Simulation summary

Within PBE, zinc blende boron phosphide (remark: without LO-TO splitting) is found to have a highest-frequency Γ mode without LO–TO splitting of 799 cm⁻¹. Measurements on it find a highest zone-centre phonon of 794 cm⁻¹ (zinc blende, 300 K, Raman scattering).
LiSb2 [Cmcm] was studied in PET-OMat-S (machine-learned potential) (remark: without LO-TO splitting), where its highest-frequency Γ mode without LO–TO splitting equals 290 cm⁻¹.
Within PET-OMAD-S+D3(BJ) (machine-learned potential), ZrPtS4 [C2/m] (-0.8% uniaxial strain along [001]) (remark: without LO-TO splitting) is found to have a highest-frequency Γ mode without LO–TO splitting of 354 cm⁻¹.
monoclinic indium monoselenide [C2/m] (+2.25% uniaxial strain along [010]) was studied in PET-OMAD-S+D3(BJ) (machine-learned potential) (remark: without LO-TO splitting), where its highest-frequency Γ mode without LO–TO splitting equals 220 cm⁻¹. Experiment gives unstrained InSe (γ (3R), R3m) a highest zone-centre phonon of 225 cm⁻¹ (single crystal, A1 nonpolar mode, Raman scattering).